Q: What does DFT-PBEsol give for aluminum [Fm-3m]?
A: The volume is 16 Å³ per atom.
In experiments on it, the volume is 16.60 Å³/atom (diffraction).

Task: estimate the MACE-MPA-0 (machine-learned potential) result for Pd5CdAs [P4/mmm] (-0.75% uniaxial strain along [001]).
Answer: volume 17 Å³ per atom

Q: What does PET-OMat-S (machine-learned potential) give for Hf2CrN3 [P-3m1] (under biaxial strain of +3% in the (0001) plane)?
A: The volume is 11 Å³ per atom.

Q: What does PET-OMAD-S+D3(BJ) (machine-learned potential) give for InGa7Se4S4 [Cm] (under uniaxial strain of -1% in the [010] direction)?
A: The volume is 22 Å³ per atom.

Task: estimate the LAK result for YBi2 [Cmce].
Answer: volume 33 Å³ per atom

Q: What does PW91 give for gold [Fm-3m]?
A: The volume is 18 Å³ per atom.
When it is measured, the volume is 16.88 Å³/atom (293 K, diffraction).

Task: estimate the DFT-PBEsol result for Ta2CrC3 [Immm] (under biaxial strain of -1% in the (001) plane).
Answer: volume 10 Å³ per atom

Q: What does rev-vdW-DF2 give for purple gold (AuAl2) (pressurized to 16 GPa)?
A: The volume is 16 Å³ per atom.
When AuAl2 (Fm-3m) at ambient pressure is measured, the volume is 18.00 Å³/atom (diffraction).

Task: estimate the DFT-PBE result for Cd6GaBi [R-3m].
Answer: volume 25 Å³ per atom

Q: What does DFT-r2SCAN give for PdNiGeSi [Pm] (under uniaxial strain of +2.4% in the [100] direction)?
A: The volume is 14 Å³ per atom.

Q: What does MACE-MPA-0+D3(BJ) (machine-learned potential) give for Rb2PtCl4 [P4/mmm]?
A: The volume is 32 Å³ per atom.

Task: estimate the DFT-r2SCAN result for Mg2ZnO3 [P-3m1] (under biaxial strain of -2.4% in the (0001) plane).
Answer: volume 9 Å³ per atom

Q: What does MACE-MPA-0 (machine-learned potential) give for Ag2TaNbO6 [R3] (-1% biaxial strain in the (0001) plane)?
A: The volume is 13 Å³ per atom.

Task: estimate the DFT-PBE result for CrSi [P63/mmc] (spins ferromagnetic).
Answer: volume 17 Å³ per atom
Measurements on CrSi (P213) find a volume of 12.33 Å³/atom (diffraction).

Task: estimate the DFT-PBE result for V2Rh3Ge [P63/mmc].
Answer: volume 15 Å³ per atom

Q: What does DFT (LDA) give for ZnCdW2O6 [R3] (pressurized to 10 GPa)?
A: The volume is 11 Å³ per atom.

Task: estimate the MACE-MPA-0 (machine-learned potential) result for InGaAl2O6 [Cm] (+1.5% biaxial strain in the (100) plane).
Answer: volume 11 Å³ per atom

Task: estimate the DFT-r2SCAN result for Ta5Nb [P2/m].
Answer: volume 18 Å³ per atom

Task: estimate the DFT-PBE result for In2GaN2As [Imm2].
Answer: volume 18 Å³ per atom

Task: estimate the PBE+D3(BJ) result for SnPtS4 [P2/m] (-1% biaxial strain in the (001) plane).
Answer: volume 20 Å³ per atom

Q: What does PBE+U give for Rb3CrV2O8 [P-3m1]?
A: The volume is 17 Å³ per atom.

Q: What does PBE+D3(BJ) give for W2Mo2S7Se [Pm] (under biaxial strain of -1.6% in the (001) plane)?
A: The volume is 17 Å³ per atom.

Task: estimate the DFT-PBEsol result for HfO2 [Pca21] (+1.5% biaxial strain in the (001) plane).
Answer: volume 11 Å³ per atom
Measurements on unstrained HfO2 (P21/c) find a volume of 11.53 Å³/atom (diffraction).

Q: What does rigid-ion Morse (force field) give for tetragonal SrTiO3 [I4/mcm] (-3.6% biaxial strain in the (001) plane) (remark: doubtful)?
A: The volume is 12 Å³ per atom.
Experimentally, unstrained SrTiO3 (I4/mcm) has a volume of 11.84 Å³/atom (diffraction).